{"compound": "Pb2Si3C5", "space_group": "R3m", "method": "PBEsol", "theoretical density [g/cm^3]": 7.035, "avg. NN distance r_NN [Å]": 1.968, "a-axis length [Å]": 3.318, "cell length c [Å]": 41.50, "Pb-site bond length averaged over the 4 nearest neighbours [Å]": 2.179}
{"compound": "AuAl", "space_group": "Pnma", "method": "PBEsol", "theoretical density [g/cm^3]": 10.93, "avg. NN distance r_NN [Å]": 2.590, "a-axis length [Å]": 6.173, "lattice constant b [Å]": 3.518, "cell length c [Å]": 6.267, "Al-site bond length averaged over the 8 nearest neighbours [Å]": 2.717, "experiment": "AuAl (distorted MnP (B31) type, P21/m): density = 11 g/cm³ (X-ray density, Guinier X-ray diffraction)"}
{"compound": "zirconia (ZrO2)", "space_group": "Pca21", "method": "r2SCAN", "theoretical density [g/cm^3]": 5.979, "avg. NN distance r_NN [Å]": 2.071, "a-axis length [Å]": 5.287, "lattice constant b [Å]": 5.076, "cell length c [Å]": 5.100, "Zr-site bond length averaged over the 7 nearest neighbours [Å]": 2.167, "experiment": "a = 5.26, b = 5.068, c = 5.077 Å (diffraction, on the paper's own axes); ZrO2 (monoclinic baddeleyite, P21/c): density = 5850 kg/m³ (298 K)"}
{"compound": "ScTaP2Cl2", "space_group": "P2/m", "method": "PBE+D3(BJ)", "theoretical density [g/cm^3]": 4.907, "avg. NN distance r_NN [Å]": 2.482, "a-axis length [Å]": 5.989, "lattice constant b [Å]": 3.251, "cell length c [Å]": 6.266, "lattice parameter β (conventional cell) [°]": 95.71}
{"compound": "NaLaPd10 intermetallic", "space_group": "P6/mmm", "method": "PBEsol", "theoretical density [g/cm^3]": 9.650, "avg. NN distance r_NN [Å]": 2.716, "a-axis length [Å]": 5.278, "cell length c [Å]": 8.746, "La-site bond length averaged over the 6 nearest neighbours [Å]": 3.047}
{"compound": "LaCuHf2O6 (lanthanum copper hafnium oxide)", "space_group": "P4/mmm", "method": "PBE", "theoretical density [g/cm^3]": 7.887, "avg. NN distance r_NN [Å]": 2.210, "a-axis length [Å]": 4.063, "cell length c [Å]": 8.358, "Hf-site bond length averaged over the 6 nearest neighbours [Å]": 2.068}
{"compound": "Cs2RbBiF6 (cesium rubidium bismuth fluoride)", "space_group": "Fm-3m", "system": "+0.8% biaxial strain in the (001) plane", "method": "r2SCAN", "theoretical density [g/cm^3]": 4.681, "avg. NN distance r_NN [Å]": 2.542, "minimum first-shell coordination distance d_min of Cs [Å]": 3.484, "maximum distance from Cs to its first-shell neighbors [Å]": 3.501, "strain component in the direction normal to (001) [%]": -0.251}
{"compound": "RhIrAl2 intermetallic", "space_group": "P4/mmm", "method": "PBE", "theoretical density [g/cm^3]": 10.65, "avg. NN distance r_NN [Å]": 2.600, "a-axis length [Å]": 3.008, "cell length c [Å]": 6.020, "Ir-site bond length averaged over the 8 nearest neighbours [Å]": 2.615}
{"compound": "WMoCo6", "space_group": "P4/mmm", "method": "PBEsol", "theoretical density [g/cm^3]": 11.73, "avg. NN distance r_NN [Å]": 2.507, "a-axis length [Å]": 5.024, "cell length c [Å]": 3.551, "W-site bond length averaged over the 12 nearest neighbours [Å]": 2.515}
{"compound": "W2RuPt intermetallic", "space_group": "Pmm2", "method": "r2SCAN", "theoretical density [g/cm^3]": 18.35, "avg. NN distance r_NN [Å]": 2.734, "a-axis length [Å]": 2.775, "lattice constant b [Å]": 4.468, "cell length c [Å]": 4.845, "Ru-site bond length averaged over the 12 nearest neighbours [Å]": 2.770}
{"compound": "AlAg intermetallic", "space_group": "R-3m", "method": "PBEsol", "theoretical density [g/cm^3]": 6.909, "avg. NN distance r_NN [Å]": 2.769, "a-axis length [Å]": 2.918, "cell length c [Å]": 13.18, "Ag-site bond length averaged over the 12 nearest neighbours [Å]": 2.844}
{"compound": "Mn5HgTe6 (manganese mercury telluride)", "space_group": "P3m1", "method": "PBE", "theoretical density [g/cm^3]": 5.193, "avg. NN distance r_NN [Å]": 2.767, "a-axis length [Å]": 4.552, "cell length c [Å]": 22.11, "Mn-site bond length averaged over the 4 nearest neighbours [Å]": 2.766}
{"compound": "CdCoTe2 (cadmium cobalt telluride)", "space_group": "Cm", "method": "PBEsol", "theoretical density [g/cm^3]": 6.359, "avg. NN distance r_NN [Å]": 2.557, "a-axis length [Å]": 7.284, "lattice constant b [Å]": 4.297, "cell length c [Å]": 7.482, "lattice parameter β (conventional cell) [°]": 107.9}
{"compound": "VMoS2Te2", "space_group": "P3m1", "method": "PBE+D3(BJ)", "theoretical density [g/cm^3]": 6.331, "avg. NN distance r_NN [Å]": 2.484, "a-axis length [Å]": 3.328, "cell length c [Å]": 12.75, "V-site bond length averaged over the 3 nearest neighbours [Å]": 2.331}
{"compound": "LaFeSe3", "space_group": "R3m", "method": "PBE", "theoretical density [g/cm^3]": 5.974, "avg. NN distance r_NN [Å]": 2.523, "a-axis length [Å]": 6.772, "cell length c [Å]": 9.063, "Se-site bond length averaged over the 2 nearest neighbours [Å]": 2.484}
{"compound": "NbHg6 intermetallic", "space_group": "Fm-3m", "method": "PBEsol", "theoretical density [g/cm^3]": 13.68, "avg. NN distance r_NN [Å]": 3.030, "a-axis length [Å]": 8.571, "Nb-site bond length averaged over the 12 nearest neighbours [Å]": 3.030}